DFT results

Q: What does HSE give for the (010) surface of Al5NAs4 in Cm (3.8 Å film)?
A: The electron affinity χ is 3.27 eV.

Q: What does optPBE-vdW give for Zr3TeSe2 in R32?
A: The volume per atom is 21.9 Å3/atom.

Q: What does GGA-PBEsol give for Ca4Pt3Ag in R-3m?
A: The computed energy gap is 0.00 eV.

Task: estimate the HSE result for wurtzite-stannite Cu2MnSiSe4.
Answer: computed maximum bandgap in the neighbourhood of the Fermi energy 1.876 eV, computed occupied-unoccupied gap 1.876 eV and largest local spin magnetic moment μ_spin 4.545 μB

Task: estimate the GGA-PBEsol result for a neutral Ca vacancy in CaRuIrSi2 in I-4m2 (25-atom cell, from the pure elements).
Answer: energy of formation 3.83 eV

Task: estimate the HSEsol result for Ba4GeTeI2 in P2/m.
Answer: computed energy gap 0.37 eV

Q: What does HSE give for neutral v_V in Ta5VC3 in P3m1 (calculated in a cell of 36 atoms)?
A: The N(E) within ~0.4 eV of EF is 0.245 states/eV per atom.

Task: estimate the r2SCAN+rVV10 result for Sc6Co3As2P in C2.
Answer: N(E) within ~0.4 eV of EF 0.670 states/eV per atom and energy of mixing ΔE_mix (reference states: Sc2CoAs and Sc2CoP, both in space group Amm2) 2.455 meV/atom

Q: What does r2SCAN+SOC give for a Zr4AlC2Sb(11-20) slab in P-6m2 (8.3 Å thick)?
A: The N(E) within ~0.2 eV of EF is 0.462 states/eV per atom.

Q: What does BEEF-vdW give for CaGe2P2 in C2/m?
A: The N(E) within ~0.4 eV of EF is 0.097 states/eV per atom.

Task: estimate the PET-OMat-S (machine-learned potential) result for neutral V_Ba (site 1 of 2) in KBa2TlI6 in R3 (30-atom supercell, elemental reference states).
Answer: energy of formation 6.45 eV

Q: What does r2SCAN+D3(BJ) give for C_N (site 2 of 8) in InAl7N8 in Pm (on 1 of 16 sublattice sites) (remark: doubtful: the moment doesn't fit the electron count, so bands are partly filled on this k-mesh)?
A: The M_tot per cell is 0.875 μB and the largest local spin magnetic moment μ_spin is 0.439 μB.

Q: What does r²SCAN give for Sc2Rh5ZnB2 in P4/mbm?
A: The lattice parameter a is 9.270 Å and the lattice parameter c is 3.044 Å.

Q: What does r²SCAN give for a D022 NbAl3(100) slab (3.8 Å thick)?
A: The mean nearest-neighbor separation is 2.644 Å, the slab thickness between the outermost nuclei is 1.958 Å and the shortest interatomic contact is 2.620 Å.

Task: estimate the GGA-PBEsol result for a Mg4Co(001) slab in C2/c (7.8 Å thick).
Answer: mean nearest-neighbor separation 2.492 Å, slab thickness between the outermost nuclei 6.609 Å and shortest interatomic contact 2.258 Å

Task: estimate the PBEsol+D3(BJ) result for Ge_O in delafossite AgGaO2 in R-3m (on 1 of 14 sublattice sites).
Answer: computed maximum bandgap in the neighbourhood of the Fermi energy 0.302 eV and computed occupied-unoccupied gap 0.000 eV
Experimentally, undoped AgGaO2 (R-3m) has an optical gap of 2.38 eV (optical onset).